GdBiFe2O6 (R3)
functional: r²SCAN
energy of formation: -2.09 eV per atom

intermetallic Cs4Pd (P-6m2)
functional: r²SCAN+rVV10
plasma frequency along a: 2.20 eV
plasma frequency along b: 2.20 eV
plasma frequency along c: 1.00 eV
highest plasma frequency of any direction: 2.20 eV

cubic BiK3
functional: r²SCAN+rVV10
energy of formation: -0.51 eV per atom
measured: BiK3 (P63/mmc): formation enthalpy = -226.4 kJ/mol, or -0.5866 eV/atom

barium zinc gallium nitride BaZn2Ga2N4 (P4_2/m), temperature: 300
functional: HSE06
lattice thermal conductivity in its best direction at 300 K by the Boltzmann equation in HSE06: 9.98 W/(m K)
mean lattice thermal conductivity with one isotope of each element at 300 K by the Boltzmann equation in HSE06: 6.72 W/(m K)
share of the heat-carrying phonons' scattering that is by four-phonon collisions at 300 K by the Boltzmann equation in HSE06: 8.0 %
free path beyond which half of the heat is carried at 300 K by the Boltzmann equation in HSE06: 43.8 nm
lattice thermal conductivity along a at 300 K by the Boltzmann equation in HSE06: 4.87 W/(m K)
lattice thermal conductivity along b at 300 K by the Boltzmann equation in HSE06: 4.87 W/(m K)

Al2CTe (I-42d)
functional: HSE06
net moment: 0.00 μB per atom

CuSrLiSiS4 (P1)
functional: r²SCAN
net moment: 0.00 μB per atom

VCrRbO3F3 (P3)
functional: Boltzmann equation in the hybrid HSE06
remark: without scattering by spins
ratio of the best direction's lattice thermal conductivity to the worst's at 300 K by the Boltzmann equation in HSE06: 3.30
lattice thermal conductivity in its worst direction at 300 K by the Boltzmann equation in HSE06: 1.05 W/(m K)
mean lattice thermal conductivity at 300 K by the Boltzmann equation in HSE06: 2.65 W/(m K)

Sn2AsTe (R-3m)
functional: r²SCAN+rVV10
spin polarisation of the current, negative for the minority spin: 0.00 %
root-mean-square Fermi velocity: 8.55 10⁵ m/s
lowest plasma frequency of any direction: 5.87 eV
resistivity times mean free path: 11.2 10⁻¹⁶ Ω m²
resistivity times mean free path, along the best axis: 10.4 10⁻¹⁶ Ω m²
resistivity times mean free path, along the worst axis: 13.0 10⁻¹⁶ Ω m²

intermetallic LaHg2 (P6/mmm)
functional: r²SCAN
net moment: 0.07 μB per atom

CaB3O6H (Pna2_1)
functional: r²SCAN
computed band gap: 6.29 eV

ClF8P (C2/c)
functional: r²SCAN+rVV10
net moment: 0.00 μB per atom

SiC (P-3m1)
functional: HSE06
volume: 10.4 Å³ per atom
measured: SiC (R3m): volume = 10.35 Å³/atom (diffraction)